MnGa4 (Im-3m, no. 229) by optB86b-vdW => spin moment per Mn atom 1.15 Bohr magnetons [experimental value: ordered moment 0.8 μB (cubic PtHg4 type, for Mn, 1.5 K, neutron powder diffraction)]
ilmenite-type MnTiO3 by r2SCAN+D4 => spin moment per Mn atom 4.04 Bohr magnetons [experimental value: ordered moment 4.6 μB (for Mn, neutron diffraction)]
BaMn2As2 (I4/mmm, no. 139) by LDA => spin moment per Mn atom 1.53 Bohr magnetons [experimental value: ordered moment 3.9 μB (ThCr2Si2 type, for Mn)]